First-principles data

CdSiP2 in I-42d
functional: DFT-r2SCAN
mean atomic volume: 21.2 Å3/atom

SrB4O7 in Pmn21
functional: r2SCANh
a: 10.697 angstrom
cell length b: 4.418 angstrom
lattice constant c: 4.227 angstrom
experimental value: a = 10.711, b = 4.427, c = 4.235 Å (diffraction, on the paper's own axes)

LuN in Fm-3m
functional: revPBE
mean atomic volume: 13.8 Å3/atom
experimental value: volume = 13.53 Å³/atom (diffraction)

Cu3Ba2O4Cl2 in I4/mmm
functional: BLYP
magnetization M: 0.07 Bohr magnetons per atom

perovskite NiKF3 in Pm-3m
functional: BEEF-vdW
remark: in its own antiferromagnetic order
magnetization M: 0.00 Bohr magnetons per atom

laurite (RuS2)
functional: MS2
formation energy from the elements: -0.65 eV/atom
experimental value: formation enthalpy = -206 kJ/mol

LaCuOSe in P4/nmm
functional: HSEsol
theoretical bandgap energy: 2.65 eV
experimental value: band gap = 2.82 eV (tetragonal, direct)

EuKPSe4 in P21/m
functional: LAK
spin magnetic moment of Eu: 6.89 μ_B